Calculated properties

At the anisotropic Eliashberg theory in PBEsol level, ScBC (space group P-6m2) shows an anisotropic Eliashberg Tc of 0.0 K.
At the anisotropic Eliashberg theory in PBEsol level, ThTe (space group P-6m2) shows an anisotropic Eliashberg Tc of 0.0 K.
At the anisotropic Eliashberg theory in PBEsol level, HfSiS (space group P4/nmm) shows an anisotropic Eliashberg Tc of 0.0 K.
According to anisotropic Eliashberg theory in PBEsol, In2La2Te (space group P6_3/mmc) has an anisotropic Eliashberg Tc of 0.0 K.
According to anisotropic Eliashberg theory in PBEsol, Tl3Ca (space group Pm-3m) has an anisotropic Eliashberg Tc of 1.9 K. In the lab, Tl3Ca (Pm-3m) shows a superconducting temperature of 2 K.
At the anisotropic Eliashberg theory in PBEsol level, Pd4H3 (space group R-3m) shows an anisotropic Eliashberg Tc of 2.5 K.
At the anisotropic Eliashberg theory in PBEsol level, Zr2YAs3 (space group P-3m1) shows an anisotropic Eliashberg Tc of 0.5 K.
According to anisotropic Eliashberg theory in PBEsol, Ba2Pd (space group R-3m) has an anisotropic Eliashberg Tc of 0.0 K.
According to anisotropic Eliashberg theory in PBEsol, AuAgSr2 (space group Amm2) has an anisotropic Eliashberg Tc of 0.0 K.
According to anisotropic Eliashberg theory in PBEsol, RhScSb (space group F-43m) has an anisotropic Eliashberg Tc of 0.5 K.
According to anisotropic Eliashberg theory in PBEsol, ScZnAl (space group Imma) has an anisotropic Eliashberg Tc of 0.3 K.
According to anisotropic Eliashberg theory in PBEsol, Sn2NaAs2 (space group R-3m) has an anisotropic Eliashberg Tc of 1.8 K. In the lab, it shows a superconducting temperature of 1.3 K (by resistivity and specific heat, on single crystals).
According to anisotropic Eliashberg theory in PBEsol, beta-Sn-type InSb has an anisotropic Eliashberg Tc of 5.3 K. Experiment gives InSb (like A5) a superconducting temperature of 4.8 K (metastable, quenched from 170 kbar into liquid N2).
According to anisotropic Eliashberg theory in PBEsol, Re2Al3Ge (space group P4mm) has an anisotropic Eliashberg Tc of 11.5 K.
At the anisotropic Eliashberg theory in PBEsol level, Ir2CaSi2 (space group I4/mmm) shows an anisotropic Eliashberg Tc of 0.0 K.
At the anisotropic Eliashberg theory in PBEsol level, MoHfB2 (space group Amm2) shows an anisotropic Eliashberg Tc of 0.0 K.